First-principles data

Q: What does PBE give for MgFe4Ge2 (P4_2/mnm, No. 136)?
A: The V/N is 13.8 Å³ per atom.

Q: What does PBE give for LiAlB4 (Immm, No. 71)?
A: The enthalpy of formation is -0.12 eV atom⁻¹.

Q: What does r2SCAN give for Ba2FeTiO6 (R-3m, No. 166)?
A: The computed smallest valence-to-conduction band separation at the same k-point is 1.37 eV.

Q: What does HSE06 give for LuCuTe2 (P3m1)?
A: The computed bandgap energy is 1.27 eV.

Q: What does HSE06 give for PbHgInF7 (Cm, No. 8)?
A: The computed bandgap energy is 4.65 eV.

Task: estimate the r2SCAN result for Sr2(SO4)2·H2O (P3_121, No. 152).
Answer: r2SCAN electronic dielectric constant 2.44

Q: What does r2SCAN+rVV10 give for NaNbCl6 (P312)?
A: The V/N is 26.8 Å³ per atom.
As measured, NaNbCl6 (P21/c) has a volume of 26.04 Å³/atom (diffraction).

Q: What does PBE give for CaCeS2 (R-3m)?
A: The calculated density is 4.31 g/cm3, the signed distance to the hull of all other phases (positive above) is 72 meV per atom, the cohesive energy (E_coh) is 5.14 eV atom⁻¹ and the density of states at the Fermi level is 1.19 per eV per atom.

Task: estimate the DD-RSH-CAM with spin-orbit coupling result for InAl4P5 (Pna2_1, No. 33).
Answer: computed Eg^dir − Eg (DD-RSH-CAM) 0.02 eV

Task: estimate the r2SCAN result for Ru3AlSn2 (P-3m1, No. 164).
Answer: calculated density 10.24 g/cm3, signed distance to the hull of all other phases (positive above) 19 meV per atom, cohesive energy (E_coh) 5.14 eV atom⁻¹ and density of states at the Fermi level 0.21 per eV per atom

Task: estimate the r2SCAN result for U2In3Sn3 (Pmmm, No. 47).
Answer: net magnetic moment μ 0.00 μ_B/atom

Task: estimate the r2SCANh result for Lu5Ta2Nb3O20 (C2/c, No. 15).
Answer: net magnetic moment μ 0.00 μ_B/atom